DFT results

## Rb2ZrBr5Cl in No. 107
HSE06 results
atomic volume: 35.3 Å3/atom

## NaNiO2 in Pmmn
PET-OMat-S (machine-learned potential) results
atomic volume: 10.4 Å3/atom
expt.: NaNiO2 (C2/m): volume 9.98 Å³/atom (diffraction)

## Si2AsNO in No. 4
SevenNet-0 (machine-learned potential) results
atomic volume: 15.7 Å3/atom

## HfSeHBr in R3m
r2SCAN+D3(BJ) results
atomic volume: 18.7 Å3/atom

## Sr4MgZnSb3As in Cm
HSE06 results
atomic volume: 32.0 Å3/atom

## Ti3V2Al in No. 65
HSEsol results
atomic volume: 14.9 Å3/atom

## Hf3Zr2TiAg6 in No. 35
MS-PBEl results
atomic volume: 19.0 Å3/atom

## La3GeS2 in No. 164
PET-OMat-S (machine-learned potential) results
atomic volume: 27.4 Å3/atom

## BaRhBiO6 in P312
PBEsol results
atomic volume: 16.0 Å3/atom

## LaCN2F in No. 11
optPBE-vdW results
atomic volume: 13.7 Å3/atom

## KMnF6 in No. 166
r2SCAN results
atomic volume: 13.5 Å3/atom

## MgZn3Bi2Sb2N8 in P1
HSE06 results
atomic volume: 14.7 Å3/atom

## GaBi2 in I4/mmm
r2SCAN results
atomic volume: 28.5 Å3/atom

## HfAgGe2 in No. 129
PET-OMAD-S (machine-learned potential) results
atomic volume: 17.3 Å3/atom

## Sn4Te3Se in No. 221
SevenNet-l3i5 (machine-learned potential) results
atomic volume: 31.7 Å3/atom

## CuRu5Pt2Zn2 in C2
PBEsol results
atomic volume: 13.5 Å3/atom

## Ca4Pd2CuAgP4 in No. 44
r2SCAN results
atomic volume: 19.8 Å3/atom

## Fe2Ir3Zn in No. 123
PET-OMat-S (machine-learned potential) results
atomic volume: 13.1 Å3/atom

## V5S4 in No. 87
PET-MAD-S 1.6 (machine-learned potential) results
atomic volume: 14.0 Å3/atom
expt.: volume 14.47 Å³/atom (diffraction)

## MgAl2GeN4 in No. 121
r2SCAN results
atomic volume: 11.0 Å3/atom

## V3Zn3Al in No. 176
PET-OMAD-S (machine-learned potential) results
atomic volume: 13.5 Å3/atom

## lacunar spinel V4GeSe8 in No. 216
PBEsol results
atomic volume: 19.4 Å3/atom

## Ti9Zn3CN2 in P-3m1
r2SCAN+D3(BJ) results
atomic volume: 13.6 Å3/atom

## TaRh in P4/mmm
r2SCAN results
atomic volume: 15.6 Å3/atom

## SnGe in No. 194
r2SCAN results
atomic volume: 28.8 Å3/atom

## LaH2Br in No. 12
HSE06+D3 results
atomic volume: 18.7 Å3/atom

## BeCdSnSiP4 in No. 82
PBEsol results
atomic volume: 20.4 Å3/atom

## Al2NP in No. 31
PBEsol results
atomic volume: 14.6 Å3/atom

## Nb2GaC MAX phase
BEEF-vdW results
atomic volume: 14.6 Å3/atom

## BeAg2SiTe4 in No. 42
BEEF-vdW results
atomic volume: 29.4 Å3/atom

## Cu4Hg2Si2S4TeSe3 in No. 1
HSE06 results
atomic volume: 21.7 Å3/atom

## Fe4Pd3Ni in No. 139
PBEsol results
atomic volume: 12.6 Å3/atom